First-principles data

| compound | symmetry | case | theory | remark | result | experiment |
|---|---|---|---|---|---|---|
| L12 Pd<sub>3</sub>Sn | Pm-3m | (001)-plane biaxial strain: -2% | LDA (VWN) | - | computed band gap E<sub>g</sub> 0.00 eV | - |
| hexagonal CsVCl<sub>3</sub> | P6<sub>3</sub>/mmc | (0001)-plane biaxial strain: +1.5% | N12 | doubtful: the run may have ended in a false, metastable or unconverged electronic or spin state | max. atomic spin moment m<sub>s</sub> 1.948 Bohr magnetons; elastic strain energy 0.509 meV/atom; mean in-plane normal stress in the tension-positive convention 0.374 GPa | unstrained CsVCl3 (P63/mmc): ordered moment = 1.97 μB (for V, neutron diffraction) |
| tetragonal LiZrCoPb | P4<sub>2</sub>/mmc | - | DFT-HSE06 | doubtful: it includes the strain energy of another functional's geometry | energy relative to the F-43m ordering 34.94 meV/atom | - |
| tetragonal RuIn<sub>3</sub> | P4<sub>2</sub>/mnm | (110)-plane biaxial strain: +1.5% | BLYP | - | elastic strain energy 4.329 meV/atom; mean in-plane normal stress in the tension-positive convention 1.797 GPa | - |
| cubic Laves phase HfW<sub>2</sub> | - | - | DFT-HSE06 | - | lowest Γ-point phonon frequency excluding acoustic modes (imaginary reported as negative) 135.5 1/cm | - |
| tetragonal BaZnIn<sub>6</sub> | P4/mmm | - | r2SCAN+SOC | - | N(E) within ~0.2 eV of E<sub>F</sub> 0.281 states/eV per atom | - |
| CoNi2Sn3 | P-3m1 | on the lattice of CoNi2Al3 | PET-OMat-S (machine-learned potential) | - | B<sub>0</sub> 456 GPa | - |
| tetragonal HfRh<sub>4</sub>In<sub>2</sub>Si | P4/mmm | - | optB88-vdW | - | volume 16.0 A^3/atom | - |
| trigonal Ca<sub>2</sub>TeF<sub>2</sub> | P-3m1 | (11-20)-plane biaxial strain: -0.5% | DFT-HSE06 | - | computed lowest direct band-gap energy E<sub>dir</sub> 2.457 eV; elastic strain energy 0.316 meV/atom; mean in-plane normal stress in the tension-positive convention -0.486 GPa | - |
| trigonal HfTi<sub>2</sub>SnS<sub>8</sub> | P3m1 | - | PBEsol+DMFT | - | largest paramagnetic-state d-shell local moment at long times 0.000 Bohr magnetons; maximum instantaneous local moment of a d shell 1.421 Bohr magnetons | - |
| rhombohedral CdMg<sub>3</sub>Se<sub>2</sub>Te<sub>2</sub> | R3m | - | DFT-HSE06 | - | volume 30.5 A^3/atom | - |
| ZrPo | P63/mmc | +1% uniaxial strain along [1-100] | DFT-r2SCAN | - | N(E) within ~0.2 eV of E<sub>F</sub> 0.346 states/eV per atom; elastic strain energy 0.612 meV/atom; uniaxial stress (tension positive) 0.740 GPa | - |
| monoclinic In<sub>2</sub>AlPAs<sub>2</sub> | Pm | - | PET-OMAD-S (machine-learned potential) | - | lowest Γ-point phonon frequency excluding acoustic modes (imaginary reported as negative) 39.18 1/cm | - |
| cubic Fe<sub>4</sub>PtPd | F-43m | tetrahedral magnetic structure | AM05 | - | N(E) within ~0.2 eV of E<sub>F</sub> 1.194 states/eV per atom; max. atomic spin moment m<sub>s</sub> 2.018 Bohr magnetons; total energy with respect to the ferromagnetically initialised state 181.8 meV per Fe atom | - |
| monoclinic GaAlBSb<sub>3</sub> | Cm | - | DFT-PBEsol | - | B<sub>0</sub> 64 GPa | - |
| cubic Zr<sub>3</sub>TiSe<sub>8</sub> | P-43m | - | MACE-MPA-0 (machine-learned potential) | - | lowest Γ-point phonon frequency excluding acoustic modes (imaginary reported as negative) 47.95 1/cm | - |